DFT results

## Ga4O7Sr (C2/c)
r2SCAN results
depth of the hole polaron level: 2.15 eV
STH binding energy: 0.82 eV

## O3SnZr (I4/m), (110) surface
r2SCAN results
ionization potential (IP): 5.5 eV

## Bi2OS2 (P4/nmm)
rev-vdW-DF2 results
net magnetization: 0.0 μ_B/atom

## CuGaO2 (Pna21)
DD-r2SCANH with spin-orbit coupling results
calculated band gap: 1.8 eV
expt.: band gap 1.47 eV (powder, diffuse reflectance absorption edge)

## Au6Rb4S2Se3 (P-62c)
r2SCAN+rVV10 results
shear modulus: 8 GPa
Young's modulus (Y): 21 GPa

## BeP2Sn (I-42d)
DD-RSH-CAM with spin-orbit coupling results
calculated band gap: 1.7 eV

## O4STe (Cc)
HSE06 results
net magnetization: 0.0 μ_B/atom

## C2TaTi (R-3m)
r2SCAN+rVV10 results
shear modulus: 227 GPa
Young's modulus (Y): 544 GPa

## Mg4Au3In (R-3m)
r2SCAN results
calculated band gap: 0.0 eV

## L12 NiPd3, (221) surface
r2SCAN results
surface formation energy: 1.7 J/m^2

## CuAu-I-type AsGa2Sb
r2SCAN+rVV10 results
degree of elongation of the equilibrium particle shape: 1
flatness of the Wulff construction: 1
fraction of the Wulff shape covered by the predominant {hkl} family: 59 %
mean surface energy of the equilibrium morphology: 0.73 J/m^2
formation energy E_f of 5 nm NPs: -0.139 eV/atom
degree of sphericity of the equilibrium crystal habit: 0.93

## SrSiN2 (P21/c)
HSE06 results
calculated minimum direct energy gap: 4.33 eV
bandgap calculated with spin–orbit coupling (SOC): 4.19 eV
volumetric mass density: 4.34 g cm⁻³
E_compound − E_competing phases: -86 meV per atom
expt.: band gap 4.2 eV (powder, diffuse reflectance), optical gap 4.2 eV (roughly, at an unstated temperature)

## carbon dioxide (Cmce)
r2SCAN+rVV10 results
net magnetization: 0.0 μ_B/atom

## Bi2Sb2Te3 (R-3m)
r2SCAN+rVV10 results
volumetric mass density: 7.37 g cm⁻³
E_compound − E_competing phases: 14 meV per atom
atomisation energy per atom: 2.78 eV/atom
DOS(EF): 0.02 per eV per atom

## RuGa15Ge4Sb8Te4 (Cm)
r2SCAN+rVV10 results
net magnetization: 0.0 μ_B/atom

## Mg4N4Ti (Cmcm)
r2SCAN results
volumetric mass density: 3.05 g cm⁻³
E_compound − E_competing phases: 123 meV per atom
atomisation energy per atom: 4.49 eV/atom